{"compound": "hexagonal diamond silicon", "observed": "Si (Fd-3m): shear modulus = 66.6 GPa (isotropic aggregate from single-crystal data), Young's modulus = 160 GPa (roughly), Poisson's ratio = 0.23 (substrate, approximate); Si (cubic, Fd-3m): Knoop hardness = 1150 kgf/mm² (298 K)", "method": "DFT (PBE)", "modulus of rigidity (Hill average) [GPa]": 61.24, "isotropic Young's modulus in the Voigt–Reuss–Hill (VRH) scheme [GPa]": 149.3, "ΔE vs. the cubic diamond phase [meV/atom]": 11.36, "νH": 0.219, "calculated Vickers hardness (empirical relation) [GPa]": 9.247}
{"compound": "Ga2AlP2Sb", "space_group": "P3m1", "method": "r2SCAN meta-GGA", "modulus of rigidity (Hill average) [GPa]": 45.37, "isotropic Young's modulus in the Voigt–Reuss–Hill (VRH) scheme [GPa]": 113.0, "elastic modulus C11 [GPa]": 140.3, "elastic modulus C12 [GPa]": 43.47, "elastic modulus C13 [GPa]": 34.54}
{"compound": "Zr2SrBaO6", "space_group": "Amm2", "method": "rigid-ion Morse (force field)", "remark": "doubtful", "modulus of rigidity (Hill average) [GPa]": 101.6, "isotropic Young's modulus in the Voigt–Reuss–Hill (VRH) scheme [GPa]": 256.8, "νH": 0.263, "speed of sound (longitudinal, polycrystalline) [km s⁻¹]": 7.427, "S-wave velocity of the polycrystalline material [km s⁻¹]": 4.210, "θD^el [K]": 570.6}
{"compound": "TiTaCN", "space_group": "P3m1", "method": "PET-OMAD-S (machine-learned potential)", "modulus of rigidity (Hill average) [GPa]": 154.9, "isotropic Young's modulus in the Voigt–Reuss–Hill (VRH) scheme [GPa]": 391.2, "elastic modulus C11 [GPa]": 459.1, "elastic modulus C12 [GPa]": 111.3, "elastic modulus C13 [GPa]": 199.8, "elastic modulus C33 [GPa]": 583.0}
{"compound": "PaN", "space_group": "P63/mmc", "method": "MACE-MPA-0 (machine-learned potential)", "modulus of rigidity (Hill average) [GPa]": 48.99, "isotropic Young's modulus in the Voigt–Reuss–Hill (VRH) scheme [GPa]": 135.1, "energy difference ΔE vs. the rock salt (B1) structure [meV/atom]": 472.2, "νH": 0.379, "speed of sound (longitudinal, polycrystalline) [km s⁻¹]": 4.376, "S-wave velocity of the polycrystalline material [km s⁻¹]": 1.933}
{"compound": "Mg5STe4", "space_group": "R3m", "method": "MACE-MPA-0 (machine-learned potential)", "modulus of rigidity (Hill average) [GPa]": 13.56, "isotropic Young's modulus in the Voigt–Reuss–Hill (VRH) scheme [GPa]": 36.66, "elastic modulus C11 [GPa]": 63.71, "elastic modulus C12 [GPa]": 32.97, "elastic modulus C13 [GPa]": 26.81, "elastic modulus C33 [GPa]": 70.30}
{"compound": "Lu2GaAlO6", "space_group": "R3", "method": "MACE-MPA-0 (machine-learned potential)", "modulus of rigidity (Hill average) [GPa]": 79.53, "isotropic Young's modulus in the Voigt–Reuss–Hill (VRH) scheme [GPa]": 208.4, "elastic modulus C11 [GPa]": 316.6, "elastic modulus C12 [GPa]": 146.8, "elastic modulus C13 [GPa]": 118.1, "elastic modulus C33 [GPa]": 260.8}
{"compound": "WMoN2", "space_group": "Pmm2", "method": "PET-OMat-S (machine-learned potential)", "modulus of rigidity (Hill average) [GPa]": 133.5, "isotropic Young's modulus in the Voigt–Reuss–Hill (VRH) scheme [GPa]": 355.7, "νH": 0.332, "speed of sound (longitudinal, polycrystalline) [km s⁻¹]": 6.532, "S-wave velocity of the polycrystalline material [km s⁻¹]": 3.275, "θD^el [K]": 503.2}
{"compound": "Ge2Sn4S3Se3", "space_group": "P2/m", "method": "MACE-MPA-0 (machine-learned potential)", "modulus of rigidity (Hill average) [GPa]": 23.21, "isotropic Young's modulus in the Voigt–Reuss–Hill (VRH) scheme [GPa]": 61.14, "νH": 0.317, "speed of sound (longitudinal, polycrystalline) [km s⁻¹]": 4.031, "S-wave velocity of the polycrystalline material [km s⁻¹]": 2.086, "θD^el [K]": 238.6}
{"compound": "BiCdK", "space_group": "P4/nmm", "method": "SevenNet-0 (machine-learned potential)", "modulus of rigidity (Hill average) [GPa]": 6.14, "isotropic Young's modulus in the Voigt–Reuss–Hill (VRH) scheme [GPa]": 15.92, "elastic modulus C11 [GPa]": 19.96, "elastic modulus C12 [GPa]": 8.32, "elastic modulus C13 [GPa]": 10.46, "elastic modulus C33 [GPa]": 19.01}
{"compound": "Al2Ga3InN6", "space_group": "P3m1", "method": "PET-OMAD-S (machine-learned potential)", "modulus of rigidity (Hill average) [GPa]": 91.77, "isotropic Young's modulus in the Voigt–Reuss–Hill (VRH) scheme [GPa]": 234.2, "elastic modulus C11 [GPa]": 305.2, "elastic modulus C12 [GPa]": 119.4, "elastic modulus C13 [GPa]": 91.95, "elastic modulus C33 [GPa]": 350.7}
{"compound": "Sn2CaPbO6", "space_group": "P4/mmm", "method": "MACE-MPA-0 (machine-learned potential)", "modulus of rigidity (Hill average) [GPa]": 80.96, "isotropic Young's modulus in the Voigt–Reuss–Hill (VRH) scheme [GPa]": 205.6, "elastic modulus C11 [GPa]": 274.9, "elastic modulus C12 [GPa]": 86.95, "elastic modulus C13 [GPa]": 84.75, "elastic modulus C33 [GPa]": 275.5}
{"compound": "TiW2MoSi8", "space_group": "Cmmm", "method": "PET-OMat-S (machine-learned potential)", "modulus of rigidity (Hill average) [GPa]": 145.8, "isotropic Young's modulus in the Voigt–Reuss–Hill (VRH) scheme [GPa]": 349.0, "νH": 0.197, "speed of sound (longitudinal, polycrystalline) [km s⁻¹]": 7.215, "S-wave velocity of the polycrystalline material [km s⁻¹]": 4.434, "θD^el [K]": 608.3}
{"compound": "NiCo2Fe", "space_group": "Pmm2", "method": "EAM (force field)", "modulus of rigidity (Hill average) [GPa]": 56.28, "isotropic Young's modulus in the Voigt–Reuss–Hill (VRH) scheme [GPa]": 151.5, "νH": 0.346, "speed of sound (longitudinal, polycrystalline) [km s⁻¹]": 5.257, "S-wave velocity of the polycrystalline material [km s⁻¹]": 2.551, "θD^el [K]": 382.0}
{"compound": "ScInO3", "space_group": "Pm-3m", "method": "SevenNet-l3i5 (machine-learned potential)", "modulus of rigidity (Hill average) [GPa]": 30.59, "isotropic Young's modulus in the Voigt–Reuss–Hill (VRH) scheme [GPa]": 84.62, "elastic modulus C11 [GPa]": 203.7, "elastic modulus C12 [GPa]": 79.01, "elastic modulus C44 [GPa]": 18.17, "νH": 0.383}
{"compound": "cubic cesium tin bromide", "space_group": "Pm-3m", "method": "DFT-LDA", "modulus of rigidity (Hill average) [GPa]": 10.67, "isotropic Young's modulus in the Voigt–Reuss–Hill (VRH) scheme [GPa]": 28.07, "elastic modulus C11 [GPa]": 61.32, "elastic modulus C12 [GPa]": 7.26, "elastic modulus C44 [GPa]": 5.06}
{"compound": "diamond-cubic Ge", "space_group": "Fd-3m", "observed": "shear modulus = 54.8 GPa, Young's modulus = 132 GPa, C44 = 66.66 GPa (single crystal, 298 K), transverse speed of sound = 3.2 km/s (cubic), Debye temperature = 374 K", "method": "RPBE", "modulus of rigidity (Hill average) [GPa]": 39.75, "isotropic Young's modulus in the Voigt–Reuss–Hill (VRH) scheme [GPa]": 97.67, "elastic modulus C44 [GPa]": 48.70, "S-wave velocity of the polycrystalline material [km s⁻¹]": 2.895, "θD^el [K]": 324.6}
{"compound": "tantalum phosphide", "space_group": "I4_1md", "method": "DFT-LDA", "modulus of rigidity (Hill average) [GPa]": 123.5, "isotropic Young's modulus in the Voigt–Reuss–Hill (VRH) scheme [GPa]": 313.7, "elastic modulus C11 [GPa]": 381.7, "elastic modulus C12 [GPa]": 189.3, "elastic modulus C13 [GPa]": 151.4, "elastic modulus C33 [GPa]": 313.3}
{"compound": "Ni2Pt3Mn", "space_group": "P2/m", "method": "PET-OMat-S (machine-learned potential)", "modulus of rigidity (Hill average) [GPa]": 90.46, "isotropic Young's modulus in the Voigt–Reuss–Hill (VRH) scheme [GPa]": 233.3, "νH": 0.289, "speed of sound (longitudinal, polycrystalline) [km s⁻¹]": 4.407, "S-wave velocity of the polycrystalline material [km s⁻¹]": 2.400, "θD^el [K]": 336.0}
{"compound": "h-ScN", "space_group": "P63/mmc", "method": "PET-MAD-S 1.6+D3(BJ) (machine-learned potential)", "modulus of rigidity (Hill average) [GPa]": 67.20, "isotropic Young's modulus in the Voigt–Reuss–Hill (VRH) scheme [GPa]": 176.9, "νH": 0.316}
{"compound": "Ga5N4As", "space_group": "I-4m2", "method": "GFN1-xTB (tight binding)", "modulus of rigidity (Hill average) [GPa]": 39.89, "isotropic Young's modulus in the Voigt–Reuss–Hill (VRH) scheme [GPa]": 103.4, "elastic modulus C11 [GPa]": 152.9, "elastic modulus C12 [GPa]": 51.86, "elastic modulus C13 [GPa]": 60.62, "elastic modulus C33 [GPa]": 115.1}
{"compound": "HgCdS2", "space_group": "P63mc", "method": "PET-OMAD-S (machine-learned potential)", "modulus of rigidity (Hill average) [GPa]": 15.28, "isotropic Young's modulus in the Voigt–Reuss–Hill (VRH) scheme [GPa]": 42.23, "elastic modulus C11 [GPa]": 82.17, "elastic modulus C12 [GPa]": 53.66, "elastic modulus C13 [GPa]": 42.77, "elastic modulus C33 [GPa]": 93.18}
{"compound": "tellurium-I", "observed": "shear modulus = 15.4 GPa, Young's modulus = 41.369 GPa, C11 = 32.6 GPa (at room temperature, on a single crystal), C12 = 8.45 GPa (single crystal), C13 = 25.7 GPa (single crystal), C33 = 71.7 GPa (trigonal, single crystal, 298 K)", "method": "DFT (PBEsol)", "modulus of rigidity (Hill average) [GPa]": 23.42, "isotropic Young's modulus in the Voigt–Reuss–Hill (VRH) scheme [GPa]": 57.80, "elastic modulus C11 [GPa]": 53.26, "elastic modulus C12 [GPa]": 12.91, "elastic modulus C13 [GPa]": 33.37, "elastic modulus C33 [GPa]": 87.96}
{"compound": "AgCoZr2", "space_group": "Amm2", "method": "PET-OMat-S (machine-learned potential)", "modulus of rigidity (Hill average) [GPa]": 24.56, "isotropic Young's modulus in the Voigt–Reuss–Hill (VRH) scheme [GPa]": 68.60, "νH": 0.397, "speed of sound (longitudinal, polycrystalline) [km s⁻¹]": 4.285, "S-wave velocity of the polycrystalline material [km s⁻¹]": 1.775, "θD^el [K]": 225.7}